With GGA-PBE, we obtain for the (0 0 1) face of galena (PbS) (Fm-3m) (14.8 Å thick film) an ionization potential of 4.21 eV. Experimentally, PbS (Fm-3m) has an ionisation energy of 5 eV (photoemission threshold). With GGA-PBEsol, we obtain for CsCdBr3 (P63/mmc) a formation enthalpy of -1.41 eV per atom. Experimentally, it has a formation enthalpy of -743 kJ/mol (powder, 298.1 K, solution calorimetry). Calculations on V3SnO8 (Immm) with GGA-PBE yield a DOS near EF (about ±0.4 eV) of 0.463 states/eV per atom, a spin polarization near the Fermi level of 95.97 %, a largest on-site spin moment of 1.191 μB and an energy relative to the composition-weighted average of VO2 and SnO2 in their P42/mnm forms of 55.72 meV atom⁻¹. With r²SCAN, we obtain for a neutral selenium-on-mercury antisite defect in Cd2HgS2Se (P3m1) (biaxial ε∥ = +1.6%, (0001) plane in the ordered lattice's basis, cell size 24 atoms, μi at pure-element values) (remark: doubtful: it includes the strain energy of another functional's geometry) a ΔEf of 1.88 eV. With GGA-PBE, we obtain for Nb2GeS (Imm2) a calculated band gap of 0.00 eV. With GGA-PBE, we obtain for the (1 1 0) face of TiRhCoAl (P4mm) (6.4 Å thick film) a DOS near EF (about ±0.2 eV) of 0.544 states/eV per atom. Calculations on ordered Ge1.5Si1.5C (P3m1) with GGA-PBE yield a DOS near EF (about ±0.2 eV) of 0.276 states/eV per atom. Calculations on a thin film exposing the (110) face of LiCl (t ≈ 7 Å, outermost Li atoms replaced with Na) with GGA-PBEsol yield an electron affinity (EA) of 1.45 eV. Calculations on the (010) surface of BaGa2As2 (P21/c) (20.2 Å film) with GGA-PBE yield a surface energy σ of 0.75 J m-2. Calculations on the (0 0 1) face of rock salt InN (Fm-3m) (16.3 Å thick film) with GGA-PBEsol yield a DOS near EF (about ±0.2 eV) of 0.054 states/eV per atom. With AM05, we obtain for InCu2Sb (P-6m2) a bulk modulus B0 of 87 GPa. Calculations on PbSe (Cmcm) with HSEsol yield a calculated smallest direct gap of 1.181 eV. In the lab, PbSe (rocksalt, Fm-3m) shows a smallest direct gap of 0.29 eV (300 K). With HSE06@PBE, we obtain for substitutional selenium on the sulfur site in NaLi2PS4 (I-4) (1 in every 16 substituted) a calculated largest Eg near the Fermi energy of 3.314 eV and a calculated HOMO-LUMO gap of 3.314 eV. With DFT-LDA, we obtain for Pb substituting for In in InScGaAlO6 (R3) (1 in 4) (remark: doubtful: it includes the strain energy of another functional's geometry) a ΔE_sub of 2.55 eV. With LAK, we obtain for MnCoF4 (Cmm2) a calculated HOMO-LUMO gap of 2.042 eV. Calculations on substitutional gallium on the tin site (4-fold site) in Sn2Si3C2Ge3 (Cm) (1 in every 6 substituted) with r²SCAN yield a DOS near EF (about ±0.4 eV) of 0.110 states/eV per atom.